Calculated properties

Q: What does DFT-PBEsol give for hydrophilite (CaCl2) (remark: without LO-TO splitting)?
A: The highest phonon wavenumber at q = 0 (without LO–TO splitting) is 247 cm⁻¹.

Q: What does DFT-r2SCAN give for a nanosheet of GaS (remark: without LO-TO splitting)?
A: The highest phonon wavenumber at q = 0 (without LO–TO splitting) is 365 cm⁻¹.

Task: estimate the PET-MAD-S 1.6+D3(BJ) (machine-learned potential) result for Si2N2O (space group Cmc21) (+1% uniaxial strain along [100]) (remark: without LO-TO splitting).
Answer: highest phonon wavenumber at q = 0 (without LO–TO splitting) 1046 cm⁻¹

Q: What does SevenNet-0 (machine-learned potential) give for rhombohedral InGa3P2Sb2 (space group #160) (remark: without LO-TO splitting)?
A: The highest phonon wavenumber at q = 0 (without LO–TO splitting) is 344 cm⁻¹.

Q: What does SevenNet-0 (machine-learned potential) give for orthorhombic PbBi2ZrO6 (space group #25) (remark: without LO-TO splitting)?
A: The highest phonon wavenumber at q = 0 (without LO–TO splitting) is 678 cm⁻¹.

Q: What does PET-OMat-S (machine-learned potential) give for cubic Cu2AuAl (space group #225) (5 GPa) (remark: without LO-TO splitting)?
A: The highest phonon wavenumber at q = 0 (without LO–TO splitting) is 243 cm⁻¹.

Q: What does DFT-PBEsol give for cubic NiSi2 (space group #225) (biaxially strained by +1.5% in the (001) plane) (remark: without LO-TO splitting)?
A: The highest phonon wavenumber at q = 0 (without LO–TO splitting) is 353 cm⁻¹.

Task: estimate the PET-OMAD-S (machine-learned potential) result for trigonal SiSn (space group #164) (remark: without LO-TO splitting).
Answer: highest phonon wavenumber at q = 0 (without LO–TO splitting) 408 cm⁻¹

Task: estimate the PET-OMAD-S (machine-learned potential) result for TiPtSi2 (space group Pmn21) (remark: without LO-TO splitting).
Answer: highest phonon wavenumber at q = 0 (without LO–TO splitting) 383 cm⁻¹

Task: estimate the SevenNet-l3i5 (machine-learned potential) result for tetragonal HfZr2Nb2N5 (space group #107) (remark: without LO-TO splitting).
Answer: highest phonon wavenumber at q = 0 (without LO–TO splitting) 513 cm⁻¹

Q: What does GFN1-xTB (tight binding) give for a nanosheet of WMoSe4 (biaxial strain ε∥ = +1%) (remark: without LO-TO splitting)?
A: The highest phonon wavenumber at q = 0 (without LO–TO splitting) is 304 cm⁻¹.

Task: estimate the DFT-r2SCAN result for antifluorite Mg2Sn (remark: without LO-TO splitting).
Answer: highest phonon wavenumber at q = 0 (without LO–TO splitting) 224 cm⁻¹
Experiment gives it a highest zone-centre phonon of 221 cm⁻¹ (antifluorite, ceramic, 300 K, Raman spectroscopy).

Q: What does DFT-PBEsol give for GaAl2PAs2 (space group P3m1) (-0.5% uniaxial strain along [0001]) (remark: without LO-TO splitting)?
A: The highest phonon wavenumber at q = 0 (without LO–TO splitting) is 423 cm⁻¹.

Q: What does PBEsol+U give for perovskite KNiF3 (biaxially strained by +1.5% in the (001) plane) (remark: not the ground state; without LO-TO splitting)?
A: The highest phonon wavenumber at q = 0 (without LO–TO splitting) is 496 cm⁻¹.
In experiments on unstrained KNiF3 (cubic perovskite, Pm-3m), the highest zone-centre phonon is 446 cm⁻¹ (infrared-active stretching mode, infrared spectroscopy).

Task: estimate the PET-OMat-S (machine-learned potential) result for orthorhombic TiTa3Ru4 (space group #65) (remark: without LO-TO splitting).
Answer: highest phonon wavenumber at q = 0 (without LO–TO splitting) 257 cm⁻¹

Q: What does DFT (LDA) give for tetragonal YScN2 (space group #123) (remark: without LO-TO splitting)?
A: The highest phonon wavenumber at q = 0 (without LO–TO splitting) is 538 cm⁻¹.

Task: estimate the PET-OMAD-S (machine-learned potential) result for trigonal MgCdHgSe3 (space group #156) (remark: without LO-TO splitting).
Answer: highest phonon wavenumber at q = 0 (without LO–TO splitting) 276 cm⁻¹

Q: What does MACE-MPA-0 (machine-learned potential) give for trigonal InAuCuSn (space group #156) (remark: without LO-TO splitting)?
A: The highest phonon wavenumber at q = 0 (without LO–TO splitting) is 183 cm⁻¹.

Q: What does PET-OMat-S (machine-learned potential) give for orthorhombic GeSb2SeTe3 (space group #44) (remark: without LO-TO splitting)?
A: The highest phonon wavenumber at q = 0 (without LO–TO splitting) is 168 cm⁻¹.

Q: What does MACE-MPA-0 (machine-learned potential) give for tetragonal La2FeScO6 (space group #123) (remark: without LO-TO splitting)?
A: The highest phonon wavenumber at q = 0 (without LO–TO splitting) is 664 cm⁻¹.

Task: estimate the PET-OMat-S (machine-learned potential) result for W2C (space group Pbcn) (+0.8% uniaxial strain along [001]) (remark: without LO-TO splitting).
Answer: highest phonon wavenumber at q = 0 (without LO–TO splitting) 707 cm⁻¹

Q: What does MACE-MPA-0 (machine-learned potential) give for monoclinic Ta2NbCN2 (space group #6) (remark: without LO-TO splitting)?
A: The highest phonon wavenumber at q = 0 (without LO–TO splitting) is 566 cm⁻¹.

Task: estimate the DFT-PBEsol result for C15 TaV2 (+2% uniaxial deformation along [001], cell otherwise fixed) (remark: without LO-TO splitting).
Answer: highest phonon wavenumber at q = 0 (without LO–TO splitting) 358 cm⁻¹

Task: estimate the GFN1-xTB (tight binding) result for trigonal InGaP2 (space group #156) (+1.6% (0001) biaxial strain, out-of-plane dimension fixed) (remark: without LO-TO splitting).
Answer: highest phonon wavenumber at q = 0 (without LO–TO splitting) 327 cm⁻¹
Measurements on unstrained InGaP2 (alloy, F-43m) find a highest zone-centre phonon of 372 cm⁻¹ (infrared transmission).

Q: What does MACE-MPA-0 (machine-learned potential) give for orthorhombic Rb3K3Ag2O2 (space group #47) (remark: without LO-TO splitting)?
A: The highest phonon wavenumber at q = 0 (without LO–TO splitting) is 226 cm⁻¹.

Task: estimate the SevenNet-0 (machine-learned potential) result for CdPbSSe (space group R3m) (on the lattice of MgPbSSe) (remark: without LO-TO splitting).
Answer: highest phonon wavenumber at q = 0 (without LO–TO splitting) 223 cm⁻¹

Q: What does DFT-PBEsol give for a nanosheet of MoSe2 (biaxial strain ε∥ = -0.5%) (remark: without LO-TO splitting)?
A: The highest phonon wavenumber at q = 0 (without LO–TO splitting) is 357 cm⁻¹.

Task: estimate the SevenNet-0 (machine-learned potential) result for SnGeSi2O8 (space group P2/m) (remark: without LO-TO splitting).
Answer: highest phonon wavenumber at q = 0 (without LO–TO splitting) 870 cm⁻¹

Task: estimate the PET-OMat-S (machine-learned potential) result for hexagonal ZrTiInC (space group #187) (remark: without LO-TO splitting).
Answer: highest phonon wavenumber at q = 0 (without LO–TO splitting) 578 cm⁻¹

Q: What does MACE-MPA-0 (machine-learned potential) give for hexagonal LiCo6N4 (space group #187) (remark: doubtful: it relaxed to a cell whose proportions differ from the given one's by over 8%; without LO-TO splitting)?
A: The highest phonon wavenumber at q = 0 (without LO–TO splitting) is 358 cm⁻¹.

Q: What does rev-vdW-DF2 give for dhcp Ag (remark: without LO-TO splitting)?
A: The highest phonon wavenumber at q = 0 (without LO–TO splitting) is 171 cm⁻¹.

Q: What does rigid-ion Morse (force field) give for tausonite (SrTiO3) (+2% uniaxial deformation along [001], cell otherwise fixed) (remark: without LO-TO splitting)?
A: The highest phonon wavenumber at q = 0 (without LO–TO splitting) is 676 cm⁻¹.
As measured, unstrained SrTiO3 (cubic perovskite, Pm-3m) has a highest zone-centre phonon of 544 cm⁻¹ (single crystal, 300 K, infrared ellipsometry).